At the r2SCAN meta-GGA level, Li2CeN2 in No. 164 shows a modulus of rigidity (G) of 67.9 GPa and a Young modulus of 171 GPa.

According to r2SCAN+rVV10, Rb2ThBr6 in No. 87 has a mean atomic volume of 36.7 Å3/atom.

At the r2SCAN+rVV10 level, Lu2OCl in P-3m1 shows a theoretical band gap of 0.12 eV.

According to r2SCAN meta-GGA, Co3Ni3Pt2 in No. 166 has a mass density of 12.89 g/cm^3, a decomposition energy ΔE_d (compound minus competing phases) of 22 meV atom⁻¹, an atomization energy per atom of 5.02 eV atom⁻¹ and a Fermi-level density of states of 0.84 per eV per atom.

In the lab, MnUO4 (Imma) shows a density of 7.54 g/cm³ (X-ray density). According to r2SCAN+U, MnUO4 in R-3m has a mass density of 8.30 g/cm^3.

At the r2SCAN meta-GGA level, IrGe in No. 62 (no spin) shows a mass density of 14.08 g/cm^3, an atomization energy per atom of 5.84 eV atom⁻¹ and a Fermi-level density of states of 0.51 per eV per atom.

Experiment gives CoF3 (hexagonal, R-3c) a density of 3.88 g/cm³. According to r2SCANh, CoF3 in No. 15 has a theoretical E_g^dir of 2.95 eV and a mass density of 4.03 g/cm^3.

At the r2SCAN+rVV10 level, RbPbCl3 in R3c shows an E_form of -1.77 eV atom⁻¹.

According to r2SCAN+rVV10, ThBi2 in No. 129 has a mass density of 11.34 g/cm^3, a decomposition energy ΔE_d (compound minus competing phases) of -56 meV atom⁻¹, an atomization energy per atom of 4.53 eV atom⁻¹ and a Fermi-level density of states of 0.35 per eV per atom.

At the r2SCAN+rVV10 level, AlPS4 in No. 112 shows an interchain E_b of 116 meV/Å.

According to r2SCAN meta-GGA, K2AgCuF6 in No. 127 has a mean atomic volume of 14.5 Å3/atom.

At the GGA-PBE level, O2N2H4S in No. 43 shows a mass density of 1.38 g/cm^3, a decomposition energy ΔE_d (compound minus competing phases) of 158 meV atom⁻¹ and an atomization energy per atom of 3.76 eV atom⁻¹.

At the r2SCAN+U level, MnAs2O6 in No. 162 shows a magnetization M of 0.00 μ_B/atom.

According to r2SCAN+U, BeCoO2 in No. 33 has a current spin polarization along the optimal direction of 0.0 %, a largest altermagnetic splitting between spin-up and spin-down bands of 0.00 eV, an average altermagnetic (AM) splitting of opposite-spin bands of 0.000 eV and an energy of the lowest non-altermagnetic order relative to the lowest altermagnetic order of -2.4 meV per magnetic atom.

According to r2SCAN meta-GGA, Co3GeSi2 in Pnma has a maximum local magnetic moment of 0.82 μB, a net magnetization of 0.00 T, a magnitude of the spin polarisation P at the Fermi energy of 0.0 % and an energy of the lowest non-ferromagnetic order relative to the ferromagnetic state of -34 meV per magnetic atom.

Experiment gives Li2CO3 (C2/c) an optical gap of 7.5 eV (roughly, between 7.1 and 7.6 eV by the onset's assumed shape, at 295 K, by reflection electron energy loss spectroscopy). According to HSE06 hybrid DFT, Li2CO3 in No. 5 has a theoretical band gap of 7.10 eV.